First-principles data

PBE gives VSiC2 in P3m1 an average volume per atom of 11.0 Å3/atom. MACE-MPA-0 (machine-learned potential) gives Li2Ca in Fd-3m, no. 227 an arithmetic mean of the Voigt and Reuss shear moduli of 6.76 GPa, an E_VRH of 17.15 GPa, a C11 of 18.69 GPa, a C12 of 9.11 GPa, a C44 of 8.52 GPa and an isotropic Poisson ratio (VRH) of 0.268. vdW-DF gives hcp In in P63/mmc an average volume per atom of 31.8 Å3/atom. Measurements on In (I4/mmm) find a volume of 25.49 Å³/atom (diffraction). PBEsol gives Pt3Cu2Hg3 in P4mm, no. 99 an E_form of 0.03 eV per atom. PET-OMat-S (machine-learned potential) gives Ga3Al2As5 in R3m, no. 160 an E_form of -0.39 eV per atom. MACE-MPA-0 (machine-learned potential) gives NiSn4 in Ccce an average volume per atom of 23.3 Å3/atom. PBE gives IrCoNiSi6 in Imm2 an average volume per atom of 13.9 Å3/atom. PBEsol predicts that MgGeO3 in C2/m has an E_form of -2.16 eV per atom. Experiment gives MgGeO3 (phase not stated) a formation enthalpy of -1208.3 kJ/mol (298 K).